Computed values

Crystal & Symmetry & System & Functional & Remark & Result & measured \\
\hline
CsCl-type ScAg & - & - & r2SCAN & - & mean atomic volume 20.0 Å³ per atom & volume 19.86 Å³/atom (diffraction) \\
cubic Mn$_3$AlC (manganese aluminum carbide) & Pm$\bar{3}$m & - & r2SCAN+rVV10 & - & DOS within ~0.2 eV of E$_F$ 0.528 states/eV per atom; spin polarisation in the vicinity of the Fermi level -36.63 %; largest single-site spin moment (m$_{max}$) 3.251 μ_B & ordered moment 1.25 μB (perovskite type, for Mn) \\
monoclinic PbCd$_3$Se$_4$ (lead cadmium selenide) & Cm & - & PW91 & doubtful: it includes the strain energy of another functional's geometry & E$_{form}$ -0.51 eV/atom & - \\
monoclinic TiWO$_5$ (titanium tungsten oxide) & Pm & (001)-plane biaxial strain: +2% & PBEsol & - & m$_h$* (harmonic average over directions) 2.001 m₀; strain energy 12.79 meV/atom; mean in-plane normal stress in the tension-positive convention 8.811 GPa & - \\
SnSi6C7 & R3m & -2.25% uniaxial strain along [0001] & PBEsol & - & m$_h$* (harmonic average over directions) 0.639 m₀; strain energy 8.922 meV/atom; applied uniaxial stress (σ > 0 for tension) -11.44 GPa & - \\
orthorhombic VW$_2$NbS$_8$ (vanadium tungsten niobium sulfide) & Pmm2 & (010)-plane biaxial strain: +0.8% & r2SCAN+D3(BJ)-ATM & - & DOS within ~0.4 eV of E$_F$ 0.171 states/eV per atom; spin polarisation in the vicinity of the Fermi level -36.24 %; largest single-site spin moment (m$_{max}$) 1.056 μ_B & - \\
rutile (TiO$_2$) & - & - & PBE & - & lattice constant a 4.647 Å; lattice constant c 2.968 Å; crystallographic density D$_x$ 4.139 g/cm^3; mean NN distance 1.960 Å; shortest O–neighbor distance in the first coordination shell 1.960 Å; longest O bond length in the first coordination shell 2.004 Å & a = 4.59 Å (tP6), density 4.23 g/cm³ (rutile, natural mineral) \\
GeV4C4Sn & Imm2 & - & PBEsol & - & DOS within ~0.2 eV of E$_F$ 0.692 states/eV per atom; spin polarisation in the vicinity of the Fermi level 14.93 %; largest single-site spin moment (m$_{max}$) 1.287 μ_B & - \\
La2Ag2Ti3O10 & I4/mmm & - & LDA & - & lattice constant a 3.795 Å; lattice constant c 27.84 Å; crystallographic density D$_x$ 6.601 g/cm^3; mean NN distance 1.977 Å & a = 3.825, c = 28.884 Å (diffraction) \\
monoclinic PbCd$_2$S$_3$ (lead cadmium sulfide) & Cc & uniaxially strained by -2.4% along [010] & PBEsol & - & mean atomic volume 27.2 Å³ per atom & - \\
TaMoSTe3 & P3m1 & -1.2% uniaxial strain along [1-100] & optB88-vdW & - & DOS within ~0.2 eV of E$_F$ 0.585 states/eV per atom; strain energy 1.387 meV/atom; applied uniaxial stress (σ > 0 for tension) -1.454 GPa & - \\
monoclinic Mg$_4$ZrSiO$_8$ & C2/m & - & PBE & - & E$_{form}$ -2.79 eV/atom & - \\